DFT results

OsSn2 (I4/mcm) (-1.5% uniaxial strain along [100]) was studied in PBEsol, where its density of states within about 0.2 eV of the Fermi energy equals 0.738 states/eV per atom, its strain energy per atom equals 2.472 meV atom⁻¹ and its longitudinal stress in uniaxial tension (+) or compression (−) equals -3.057 GPa.
Within HSE06, Lu (P6_3/mmc, hexagonal) (-1.5% uniaxial strain parallel to [11-20]) is found to have a density of states within about 0.2 eV of the Fermi energy of 1.558 states/eV per atom, an average vF of 3.161 10⁵ m/s, a strain energy per atom of 1.160 meV atom⁻¹ and a longitudinal stress in uniaxial tension (+) or compression (−) of -0.923 GPa.
Within HSE06, NbAg2 (Immm, orthorhombic) is found to have a density of states within about 0.2 eV of the Fermi energy of 0.263 states/eV per atom and an average vF of 7.820 10⁵ m/s.
Within WC, A15 V3Si (Pm-3n) is found to have a density of states within about 0.2 eV of the Fermi energy of 1.548 states/eV per atom.
ordered InAs0.5Sb0.5 (P4/nmm, tetragonal) (initial structure: P4/nmm) was studied in TPSS (remark: doubtful), where its density of states within about 0.2 eV of the Fermi energy equals 0.342 states/eV per atom.
Within PBEsol, Ta2NbGe2 (P4/mbm, tetragonal) is found to have a density of states within about 0.2 eV of the Fermi energy of 0.599 states/eV per atom, an arithmetic mean of the Voigt and Reuss shear moduli of 100.3 GPa, an E_VRH of 257.9 GPa, an elastic modulus C11 of 305.9 GPa, an elastic modulus C12 of 153.9 GPa and an elastic modulus C13 of 147.7 GPa.
ScPt5In2 (I4/mmm, tetragonal) (+0.75% equibiaxial strain in (001)) was studied in r2SCAN-L, where its density of states within about 0.2 eV of the Fermi energy equals 0.263 states/eV per atom.
In the lab, Ir (Fm-3m) shows a shear modulus of 209 GPa (polycrystal, 298 K), a Young's modulus of 517 GPa (fcc, 293 K, static), a C11 of 580 GPa (single crystal, 300 K) and a C12 of 242 GPa (single crystal, 300 K). fcc Ir (Fm-3m) was studied in PBEsol, where its density of states within about 0.2 eV of the Fermi energy equals 0.899 states/eV per atom, its average vF equals 8.015 10⁵ m/s, its arithmetic mean of the Voigt and Reuss shear moduli equals 243.2 GPa, its E_VRH equals 604.4 GPa, its elastic modulus C11 equals 646.5 GPa and its elastic modulus C12 equals 263.9 GPa.
Y3Si2C2 (I4/mmm) was studied in HSE06, where its density of states within about 0.2 eV of the Fermi energy equals 0.446 states/eV per atom.
Within LDA (VWN), V2Ir3Hg (P4/mmm, tetragonal) is found to have a density of states within about 0.2 eV of the Fermi energy of 0.951 states/eV per atom.
CuIn2Bi (R3m) (at 6 GPa) was studied in r²SCAN, where its density of states within about 0.2 eV of the Fermi energy equals 0.387 states/eV per atom and its average vF equals 9.865 10⁵ m/s.
Ti2Co (I4/mmm) (+2.4% uniaxial strain along [110], other dimensions held) was studied in LDA (VWN), where its density of states within about 0.2 eV of the Fermi energy equals 0.996 states/eV per atom, its average vF equals 2.544 10⁵ m/s and its maximum site-projected spin moment equals 0.000 μ_B.
Within WC, YNiZn4 (F-43m, cubic) is found to have a density of states within about 0.2 eV of the Fermi energy of 0.661 states/eV per atom.
In4AlN3P2 (Cm, monoclinic) was studied in r2SCAN+SOC, where its density of states within about 0.2 eV of the Fermi energy equals 0.037 states/eV per atom.
HfPd2CoSi4 (Pm) was studied in HSE06, where its density of states within about 0.2 eV of the Fermi energy equals 0.215 states/eV per atom.
Within HSE06, Ti2VAu (P4/mmm, tetragonal) is found to have a density of states within about 0.2 eV of the Fermi energy of 0.741 states/eV per atom, an average vF of 4.346 10⁵ m/s and a ΔE relative to P42/mmc of -7.75 meV atom⁻¹.